DFT results

formula	symmetry	case	theory	remark	result	expt.
Na3Li(C2O4)2	P-1	-	r²SCAN+rVV10	-	G 20 GPa; Young's modulus E 51 GPa	-
TiNi15Si4	P4/mmm	-	r²SCAN	-	magnetic moment per atom 0.00 μB per atom	-
NaSr2Y2Os6Si6	I4/mmm	-	r²SCAN	-	average volume per atom 20.5 A^3/atom	-
Ag2InTe3	Imm2	(101) facet, slab: large	BEEF-vdW, on RPBE's structures	-	BEEF-vdW adsorption energy of COOH 0.03 eV	-
ScIn5GaAl5TeS17	P1	Be substitutional on Al	the study of a defect in DD-RSH-CAM (on r²SCAN's structures)	-	EC − ED (DD-RSH-CAM) 2.55 eV; defect acceptor level above the VBM (DD-RSH-CAM) 1.00 eV; min(ET − EV, EC − ET) for the deepest defect level in DD-RSH-CAM 1.00 eV	-
BeSiB2N4	I-4	F interstitial defect	r²SCAN, against HSE06's band edges	-	donor depth below Ec 2.35 eV; acceptor ionization energy ΔEA from the valence band edge 3.26 eV; deepest defect transition level, from the nearer of the VBM and CBM 2.35 eV	-
Ir2ZnB2	I4/mmm	(103) facet	r²SCAN	on (103), next to Ir	dissociative adsorption barrier of gas-phase CH4 (r2SCAN) 0.81 eV; energy of the CH4 dissociation transition state with the r2SCAN functional 0.81 eV	-
γ-In2Se3	P61	(11-20) surface	band alignment (HSE06, as a correction to r²SCAN+rVV10)	a learned potential puts a cut that couldn't be used 0.11 J/m² lower	height of the HSE06 conduction band edge above the water reduction level at pH 7 -0.32 eV; HSE06 driving force for water oxidation at pH 7 1.06 eV; lower of the HER and OER driving forces at pH 7 for the most stable facet (HSE06) -0.32 eV	-
HgB4Se4	P-3m1	-	r²SCAN	-	compression modulus 38 GPa	-
TbEr3Br6	P2/m	-	HSE	4f levels left out	computed band gap Eg 1.17 eV	-
Ba2PdO3	Immm	-	HSE	-	heat of formation -2.05 eV/atom	-
Pb2Ta2O7	C2/c	-	r²SCAN+rVV10	-	calculated density 9.45 g/cm3; formation energy ΔEcp relative to the most competing phases 45 meV atom⁻¹; cohesive energy of the solid 6.41 eV/atom	-
K5PS	P6_3/mmc	(10-10) facet	RPBE	relaxed again to a volume 12% larger than its try's	hydrogen adsorption energy calculated with the RPBE functional -0.25 eV	-
monoclinic double perovskite Sr2SmNbO6	-	-	r²SCAN	-	average volume per atom 14.5 A^3/atom	-
chalcopyrite MgSiP2	-	-	HSE	-	average volume per atom 20.8 A^3/atom	volume 20.65 Å³/atom (diffraction)
Li4CoNi2CuSn4	P2_1/m	-	r²SCAN	-	calculated density 6.56 g/cm3; formation energy ΔEcp relative to the most competing phases 86 meV atom⁻¹; cohesive energy of the solid 3.31 eV/atom; total DOS at the Fermi energy 0.32 per eV per atom	-